First-principles data

DFT (r2SCAN) gives Co5Mn(110) surface [P4/mmm] (6.9 Å slab) a net magnetic moment of 2.21 μB per atom.
r2SCAN+D3(BJ)-ATM predicts that HfMoO4 [I41/amd] has a net magnetic moment of 0.33 μB per atom.
HSE12s gives Fe4HfGe2 [P42/mnm] a net magnetic moment of 1.67 μB per atom.
DFT (LDA) gives UAsS [I4/mmm] a net magnetic moment of 0.64 μB per atom. As measured, UAsS (P4/nmm) has a saturation moment per atom of 0.39 μB (4.2 K, spontaneous moment from easy-axis magnetisation).
DFT (r2SCAN) gives a thin film exposing the (0001) face of Ru3Nb (thickness of about 9 Å, with substitution of the outermost Ru by Co) a net magnetic moment of 0.64 μB per atom.
r2SCAN+rVV10 predicts that the (11-20) surface of MoRuIrO6 [P3m1] (6.9 Å film) (remark: doubtful) has a net magnetic moment of 0.11 μB per atom.
hybrid DFT (HSE06) gives α-MnS [Fm-3m] a net magnetic moment of 2.50 μB per atom.
DFT (LDA) predicts that Ni5PdFe2Mn2 [Pmmm] has a net magnetic moment of 1.25 μB per atom.
hybrid DFT (HSE06) gives MnLiKCl6(11-20) surface [P312] (6.2 Å slab) a net magnetic moment of 0.33 μB per atom.
DFT-PBEsol predicts that the (110) surface of ScTiAg4 [P4/mmm] (9.7 Å film) has a net magnetic moment of 0.17 μB per atom.
DFT (LDA) gives a (001) film of NiPt (about 8 Å thick) a net magnetic moment of 0.45 μB per atom.
DFT (LDA) gives Ni3PtCo(11-20) surface [R3m] (6.4 Å slab) a net magnetic moment of 0.85 μB per atom.
r2SCAN+rVV10 gives NiCu3RuCoW2 [C2/m] a net magnetic moment of 0.35 μB per atom.
BEEF-vdW gives the (110) surface of Ni8In [I4/mmm] (10.7 Å film) a net magnetic moment of 0.39 μB per atom.
WC predicts that AlFe4VSi2(11-20) surface [R-3m] (3.9 Å slab) (remark: doubtful) has a net magnetic moment of 0.57 μB per atom.
DFT-PBEsol predicts that PdNiCo6 [Pmm2] has a net magnetic moment of 1.34 μB per atom.